* VTiHfN₃ in P3m1, neutral vanadium vacancy defect, supercell of 24 atoms: PBEsol average DOS within approximately ±0.4 eV of the Fermi level 0.419 states/eV per atom
* Ni₃S₂(0001) in R32, film thickness 9.3 Å: PBEsol γ_surf 1.55 J m⁻²
* β-Co: PBEsol average DOS within approximately ±0.2 eV of the Fermi level 1.125 states/eV per atom, Fermi-surface average of vF 3.856 10⁵ m/s, spin polarisation of the electronic states near the Fermi level -73.22 %, largest atomic spin magnetic moment 1.707 μB; vs experiment: Co (cubic close-packed (fcc), nanocrystalline, Fm-3m): ordered moment = 1.8 μB (film, 21.6 nm, for Co, 300 K, SQUID magnetometry)
* AlBN₂ in P3m1, silicon incorporated on the aluminum sublattice, 1 out of 9: WC (remark: doubtful: it includes the strain energy of another functional's geometry) ΔE_sub 2.26 eV
* V₂Nb₃TaC₆(1 0 0) in C2/m, film thickness 9.2 Å: PBEsol γ_surf 3.25 J m⁻²
* W₄S₇Se in P3m1, antimony incorporated on the selenium sublattice, 1 out of 4: LDA (remark: doubtful: the moment doesn't fit the electron count, so bands are partly filled on this k-mesh) total spin magnetic moment of the cell 0.509 μB, largest atomic spin magnetic moment 0.103 μB
* zinc blende InP(1 1 0), film thickness 8.3 Å: PBE+D3(BJ) γ_surf 0.82 J m⁻²; vs experiment: surface energy = 0.86 J/m² (single crystal, (110) face, indentation bend fracture)
* ZrSnS4 in P2/m, sheet, 1 layer: r2SCAN+D3(BJ) energy of cleavage 0.30 J m⁻²